Simulation summary

In the lab, CuBiSCl2 (Cmcm) shows a volume of 21.81 Å³/atom (diffraction). We ran PBE+D3(BJ) on orthorhombic CuBiSCl2 (space group Cmcm) and found that its volume is 21.3 Å³ per atom.